{"formula": "B₂AsSb", "sg": "P4̄m2", "case": "-0.75% uniaxial strain parallel to [001]", "xc": "PBEsol+D3", "energy relative to the unstrained cell [meV/atom]": 0.532, "uniaxial stress, positive in tension [GPa]": -1.444}
{"formula": "CuInSn", "sg": "P6₃mc", "case": "lattice fixed to that of AuInSn", "xc": "HISS", "density of states within about 0.2 eV of the Fermi level [states/eV per atom]": 0.398}
{"formula": "MgCd₂SeTe₂", "sg": "P3m1", "xc": "revTPSS", "theoretical band gap [eV]": 1.09}
{"formula": "Hg₃S₂Se", "sg": "Cmc2₁", "case": "lattice fixed to that of Cd₃S₂Se", "xc": "DFT-r2SCAN", "mean distance to the nearest neighbour [Å]": 2.562, "mean distance from the Hg site to its 4 nearest neighbours [Å]": 2.583}
{"formula": "ZrTa₅", "sg": "Cmmm", "xc": "DFT (LDA)", "density of states within about 0.2 eV of the Fermi level [states/eV per atom]": 1.460}
{"formula": "BaSrMgB₂O₆", "sg": "Cm", "xc": "HISS", "theoretical smallest direct gap [eV]": 7.433}
{"formula": "Ta₃AlC₂", "sg": "P6₃/mmc", "xc": "PET-OMAD-S (machine-learned potential)", "volume [Å³/atom]": 13.1, "lab value": "volume = 13.32 Å³/atom (293 K, diffraction)"}
{"formula": "In5N4P", "sg": "R3m", "case": "-0.75% uniaxial strain along [0001]", "xc": "DFT-r2SCAN", "theoretical band gap [eV]": 0.00}
{"formula": "hcp Cd", "sg": "P63/mmc", "case": "at 6 GPa", "xc": "r2SCAN+SOC", "remark": "doubtful", "mean Fermi velocity [10⁵ m/s]": 11.79}
{"formula": "TaZrCrRu", "sg": "P4mm", "case": "lattice fixed to that of TaNbCrRu", "xc": "r2SCAN+rVV10", "density of states within about 0.2 eV of the Fermi level [states/eV per atom]": 0.506, "mean Fermi velocity [10⁵ m/s]": 5.060, "spin polarisation near the Fermi level [%]": -50.33, "largest spin moment on one atom [μB]": 1.065}
{"formula": "Ca4BiTe2Br", "sg": "I4/mmm", "case": "at 1 GPa", "xc": "DFT-HSE06", "remark": "without LO-TO splitting", "highest zone-center phonon frequency [cm-1]": 188}
{"formula": "Ti₂WAl₃", "sg": "Cmmm", "xc": "DFT-r2SCAN", "formation energy [eV/atom]": -0.33}
{"formula": "Ti₂MoSi₆", "sg": "C222", "case": "lattice fixed to that of W₂MoSi₆", "xc": "DFT-PBEsol", "density of states within about 0.2 eV of the Fermi level [states/eV per atom]": 0.304}
{"formula": "K₅LiO₂Po", "sg": "P4/mmm", "xc": "DFT-r2SCAN", "formation energy [eV/atom]": -1.25}
{"formula": "Bi₂O₂S", "sg": "Pnnm", "xc": "DFT-r2SCAN", "lattice constant a [Å]": 3.922, "lattice constant b [Å]": 11.96, "lattice constant c [Å]": 3.849, "density [g/cm³]": 8.864, "mean distance to the nearest neighbour [Å]": 2.368, "shortest distance from S to its first shell of neighbours [Å]": 3.001, "lab value": "a = 3.874 Å (X-ray diffraction, on the paper's own axes)"}
{"formula": "Al2AsSb", "sg": "R3m", "case": "-1% uniaxial strain along [11-20]", "xc": "DFT-r2SCAN", "mean transverse strain [%]": 0.237}
{"formula": "In₆As₂PSb₃", "sg": "C2/m", "xc": "PET-MAD-S 1.6 (machine-learned potential)", "shear modulus (Hill average) [GPa]": 25.40, "Young's modulus (Hill average) [GPa]": 66.46, "highest zone-centre vibration of the computed cell [cm⁻¹]": 198.4, "energy of mixing from In2AsSb and In2PSb in the R-3m structure [meV/atom]": 1.114, "Poisson's ratio (Hill average)": 0.308, "longitudinal speed of sound in a polycrystal [km/s]": 3.671}
{"formula": "VB", "sg": "I41/amd", "xc": "DFT-PBEsol", "formation energy [eV/atom]": -0.90, "lab value": "VB (Cmcm): formation enthalpy = -33.1 kcal/mol (298 K)"}
{"formula": "BaCu4As2", "sg": "Cmmm", "case": "at 15 GPa", "xc": "PET-OMAD-S (machine-learned potential)", "lowest optical phonon at the zone centre (negative if imaginary) [cm⁻¹]": 44.80}
{"formula": "GeSc2STe3", "sg": "R3m", "case": "+1% biaxial strain in the (0001) plane, other dimensions held", "xc": "rVV10", "theoretical band gap [eV]": 0.00}
{"formula": "CaPdZnGa", "sg": "R3m", "xc": "DFT-r2SCAN", "formation energy [eV/atom]": -0.57}
{"formula": "ordered Ga₀.₂Al₀.₈N", "sg": "I4̄", "xc": "DFT-PBEsol", "elastic constant C33 [GPa]": 284.7, "elastic constant C44 [GPa]": 173.8, "Poisson's ratio (Hill average)": 0.255, "Vickers hardness (empirical estimate) [GPa]": 17.57, "longitudinal speed of sound in a polycrystal [km/s]": 9.578, "transverse speed of sound in a polycrystal [km/s]": 5.489}
{"formula": "Ca₃WO₆", "sg": "P2₁/c", "case": "+1.2% isotropic strain within the (100) plane", "xc": "PET-OMat-S (machine-learned potential)", "lowest optical phonon at the zone centre (negative if imaginary) [cm⁻¹]": 77.26}
{"formula": "CuAl", "sg": "Pm", "xc": "DFT-PBEsol", "phonon-limited resistivity at 300 K [μΩ cm]": 9.1, "lab value": "CuAl (C2/m): resistivity = 11.4 μΩ cm"}